Crystal, Space group, System, Method, Remark, Result, experimental value
KTe2O6, #227, -, DFT-PBEsol, -, average DOS within approximately ±0.4 eV of the Fermi level 0.073 states/eV per atom, -
Ca2TiSnO6, Pmm2, -, WC, doubtful: it includes the strain energy of another functional's geometry, heat of formation -2.71 eV/atom, -
akimotoite (MgSiO3), #148, ε_biax = +1.5% in the (0001) plane, DFT-r2SCAN, -, atomic volume 8.9 Å3/atom, unstrained MgSiO3 (R-3): volume 8.75 Å³/atom (diffraction)
HCoSe2, #63, at 2.5 GPa, DFT-PBEsol, -, atomic volume 15.7 Å3/atom, -
Sc3AlN4, #65, "uniaxially strained by +2% along [001], zero transverse strain", DFT-PBEsol, without LO-TO splitting, highest Γ-point phonon frequency 676 cm-1, -
Ge4Si3, #160, ε_biax = -1.2% in the (0001) plane, DFT-PBE, -, atomic volume 21.9 Å3/atom, -
WV2ReS8, #187, -, optB88-vdW, -, heat of formation -0.95 eV/atom, -
Li2SrSnS4, #121, at 1 GPa, GW (G₀W₀@PBEsol), -, calculated Eg 3.90 eV, "Li2SrSnS4 (tetragonal, I-42m) at ambient pressure: band gap 3.1 eV"
AgInOSe, Pmm2, -, DFT (LDA), -, average DOS within approximately ±0.2 eV of the Fermi level 0.240 states/eV per atom; mean Fermi speed 4.130 10⁵ m/s, -
TaRuN2, #194, -, PET-OMat-S (machine-learned potential), -, single-crystal elastic constant C44 184.8 GPa, -
Nb4WC2N3, #187, -, MACE-MPA-0 (machine-learned potential), without LO-TO splitting, highest Γ-point phonon frequency 603 cm-1, -
InBN2, P-6m2, -, MACE-MPA-0 (machine-learned potential), doubtful: it includes the strain energy of another functional's geometry, heat of formation 1.23 eV/atom, -
ZrTiNbN3, #107, "biaxially strained by +1% in the (001) plane, cell otherwise fixed", DFT-PBE, -, average DOS within approximately ±0.2 eV of the Fermi level 0.450 states/eV per atom; strain energy 4.377 meV atom⁻¹; half-trace of the in-plane stress tensor (compression negative) 6.505 GPa, -
Sc3InGa2N6, #156, -, DFT-r2SCAN, -, calculated Eg^dir 2.023 eV, -
In5AsSb4, #44, -, SevenNet-0+D3(BJ) (machine-learned potential), -, atomic volume 33.6 Å3/atom, -
TiSSe, -, "2D form, -1.2% in-plane uniaxial strain perpendicular to the shortest lattice vector", DFT-PBEsol, -, average DOS within approximately ±0.2 eV of the Fermi level 0.252 states/eV per atom; strain energy 1.247 meV atom⁻¹; uniaxial membrane stress (negative in compression) -0.871 N/m, -